pyrite-type SiN$_2$, +2.4% strain along [001], no Poisson relaxation; GGA-PBEsol; CBM effective mass: 0.62 m0
PdSiS$_2$Te in C2/m, at the lattice parameters of PdGeS$_2$Te; r2SCAN+rVV10; average distance from each atom to its closest neighbor: 2.269 angstrom; mean bond length between the Si site and its 3 nearest neighbours: 2.170 angstrom
Cr$_4$SiN$_3$ in P6$_3$/mmc; PET-OMat-S (machine-learned potential) (remark: not the ground state); Hill-averaged shear modulus G$_H$: 74.56 GPa; Hill-averaged Young's modulus: 201.2 GPa; elastic stiffness constant C$_{11}$: 285.0 GPa; elastic stiffness constant C$_{12}$: 156.9 GPa; elastic stiffness constant C$_{13}$: 198.4 GPa; elastic stiffness constant C$_{33}$: 364.8 GPa
V4Mo3Ru2 in P-3m1, at 2 GPa; GGA-PBEsol; electronic DOS in a window of about ±0.2 eV centered on the Fermi energy: 0.700 states/eV per atom
niobium molybdenum nitride (NbMoN$_2$) in R-3m, P = 9 GPa; r²SCAN; relative volume variation: -2.541 %
Ti$_2$S$_3$Te in P3m1, P = 4 GPa; rVV10; mean atomic volume: 19.9 Å³ per atom
Ti$_2$ZrSe$_4$Te$_2$ in P-3m1, at the lattice parameters of Hf$_2$ZrSe$_4$Te$_2$; rev-vdW-DF2; electronic DOS in a window of about ±0.2 eV centered on the Fermi energy: 0.342 states/eV per atom
TiAu3 in Pmmn; MACE-MPA-0 (machine-learned potential); Hill-averaged shear modulus G$_H$: 45.12 GPa; Hill-averaged Young's modulus: 122.8 GPa; Poisson's ratio ν$_H$ in the Hill approximation: 0.361; longitudinal wave speed c$_L$ in a polycrystal: 3.678 km s⁻¹; isotropic aggregate V$_S$: 1.716 km s⁻¹; elastic Debye temperature θ$_D$: 222.4 K
Mo-Fe-Pt compound Mo$_2$FePt$_9$ in P4/mmm, at the lattice parameters of Cr$_2$FePt$_9$; BLYP (remark: doubtful); net spin moment: 0.16 Bohr magnetons per atom
Ti-Co-Pt-Al compound TiCoPtAl in F-43m; r2SCAN-L; net spin moment: 0.50 Bohr magnetons per atom
Rh-Ni-Al compound RhNiAl in P3m1; GGA-PBEsol (remark: doubtful); net spin moment: 0.08 Bohr magnetons per atom
tantalum tin oxide (Ta$_3$SnO$_8$) in P2, at the lattice parameters of V$_3$SnO$_8$; LDA; electronic DOS in a window of about ±0.4 eV centered on the Fermi energy: 0.262 states/eV per atom
C$_6$H$_8$N$_2$O$_2$ in P2$_1$/c; PET-OMAD-S+D3(BJ) (machine-learned potential); mean atomic volume: 8.2 Å³ per atom [measured: volume = 9.31 Å³/atom (293 K, diffraction)]
Ru-Ir-Co compound Ru$_2$Ir$_9$Co in P4/mmm, ε$_{biax}$ = +2.4% in the (001) plane; r²SCAN (remark: doubtful); largest atomic spin magnetic moment: 2.168 μ_B
C2I4O2Pt2 in C2/c, at 6 GPa; optB88-vdW; mean atomic volume: 22.7 Å³ per atom
C$_{10}$H$_6$F$_2$AuI$_4$N$_2$ in P-1; rVV10; E$_{form}$: -0.14 eV per atom
MnPtCo3Ni3 in Amm2; PET-OMat-S (machine-learned potential); mean atomic volume: 11.8 Å³ per atom
zirconium titanium nitride (ZrTi$_7$N$_4$) in Amm2; GFN1-xTB (tight binding); mean atomic volume: 12.4 Å³ per atom
Ti-Ru-Al compound TiRu$_2$Al in P4/mmm; r²SCAN; electronic DOS in a window of about ±0.2 eV centered on the Fermi energy: 0.598 states/eV per atom; average Fermi velocity: 4.034 10⁵ m/s
titanium tin tantalum sulfide (TiSnTaS$_6$) in R3, ε$_{biax}$ = -0.8% in the (0001) plane; r2SCAN+D3(BJ); electronic DOS in a window of about ±0.2 eV centered on the Fermi energy: 0.198 states/eV per atom; energy relative to the unstrained structure: 1.397 meV/atom; ⟨σ$_∥$⟩ (tension positive): -1.317 GPa
rhombohedral LaFeO$_3$, +2% strain applied along the [11-20] axis; MS-B86bl (remark: doubtful: the cells may differ in a second way, such as a distortion that only some of them made, so their differences needn't come from the stated change); electronic DOS in a window of about ±0.2 eV centered on the Fermi energy: 0.328 states/eV per atom; spin polarisation of the electronic states near the Fermi level: -30.10 %
cerium manganese nickel germanide (CeMnNiGe$_2$) in I-4m2; MACE-MPA-0 (machine-learned potential) (remark: without LO-TO splitting); highest Γ-point phonon frequency: 241 1/cm
Sn2PSe2 in R-3m; HLE17; electronic DOS in a window of about ±0.2 eV centered on the Fermi energy: 0.264 states/eV per atom
iron bismuth lead oxide (FeBi$_2$PbO$_6$) in R3, ordered, space group R3, 29% unlike pairs; HSE; calculated band gap E$_g$: 0.00 eV